Computed values

r2SCAN meta-GGA run on AlB₃As₄ (R3m), at 20 GPa finished: relative volume variation = -12.98 %
RS-DDH run on ThOHBr (R3̄m), on the lattice of ThOHCl finished: computed minimum direct band gap = 5.337 eV
HSE06 hybrid DFT run on Zn₂SrGe₂ (P3̄m1) finished: computed electronic band gap = 0.00 eV; vs experiment: Zn2SrGe2 (I4/mmm): band gap = 0 eV (metallic, no gap)
r2SCAN+D3(BJ) run on carborundum (Cmmm), +4.5% shear strain between [010] and [100] finished: mean nearest-neighbour (NN) spacing = 1.621 Å, shortest C–neighbor distance in the first coordination shell = 1.370 Å, maximum first-shell bond length around carbon = 1.370 Å